Cs3AgSe2 in R-3c
functional: PBEsol, with HSE06's band energies
percentage of n-type resistivity due to acoustic-phonon scattering, rounded to the nearest 5%: 0.00 %
electron transport relaxation time τ_e: 9 fs
μ_e (best axis, full e–ph matrix elements): 54 cm²/(V s)
magnitude of the Seebeck coefficient at an electron concentration of 10¹⁸ cm⁻³ in that model: 380 uV/K
electron density-of-states effective mass (HSE06): 0.38 m0
μ_n in the basal plane of a hexagonal, trigonal or tetragonal structure: 37 cm²/(V s)

cryolite-type Na3ScF6
functional: HSE06 with independent particles, at long wavelengths
static birefringence Δn (HSE06, IPA): 0.005
HSE06 independent-particle refractive index in the long-wavelength limit: 1.39
experiment: refractive index 1.368 (β, at 589 nm, in the basal plane)

Bi2Ta3S6 in P6_3/mcm
functional: DFT (r2SCAN)
spin polarization P of the electric current (P < 0 for minority spin): 0.00 %
min. plasma freq. over all directions: 2.35 eV
largest principal plasma frequency: 2.54 eV
bulk resistivity times mean free path, ρ_0λ: 35.8 10⁻¹⁶ Ω m²
best-axis resistivity scaling figure of merit ρ_0 × λ: 30.3 10⁻¹⁶ Ω m²
product of bulk resistivity and mean free path along the least favourable axis: 56.7 10⁻¹⁶ Ω m²

Tm5Pt2Te2 in Cmcm
functional: hybrid DFT (HSE06)
remark: 4f moments left out
total magnetic moment per atom: 0.00 Bohr magnetons per atom

AlSb in F-43m
functional: hybrid DFT (HSE06)
calculated smallest direct band-gap energy E_g,dir: 2.25 eV
calculated E_gap with SO coupling: 1.55 eV
theoretical density: 4.20 g/cm³
formation energy ΔE_cp relative to the most competing phases: -289 meV/atom
experiment: smallest direct gap 2.3 eV, band gap 1.6 eV, density 4.218 g/cm³ (sphalerite)

Cu2ZnSiSe4 in Pmn2_1
functional: hybrid DFT (HSE06)
calculated smallest direct band-gap energy E_g,dir: 1.68 eV
experiment: smallest direct gap 2.35 eV (wurtz-stannite, 300 K)

defect chalcopyrite ZnGa2Te4 in I-4
functional: QSGW
E_g^dir (QSGW): 2.48 eV
experiment: band gap 1.35 eV (defect chalcopyrite, 298 K, structure uncertain)

Mg3In2Se6 in R3
functional: DFT (r2SCAN)
atomic volume: 28.2 A^3/atom

Pb2CdTeO6(11-1) surface in C2/c
functional: DFT (r2SCAN)
surface energy σ: 0.70 J/m^2

kesterite Ag2ZnSiSe4
functional: hybrid DFT (HSE06)
total magnetic moment per atom: 0.00 Bohr magnetons per atom

GdTaB4 in P6/mmm
functional: r²SCAN, with independent particles
film extinction coefficient at 365 nm: 2.33
Re(ñ) of the film at 365 nm: 2.66

Mn3WO6 in R-3
functional: r²SCAN+U
Λ_50 (r2SCAN+U phonon BTE, 300 K): 15.9 nm
r2SCAN+U BTE 4ph share of heat-carrying phonon scattering at T = 300 K: 10.0 %
gain in phonon thermal conductivity at 300 K with a single isotope per element (r2SCAN with a Hubbard U): 0.03 %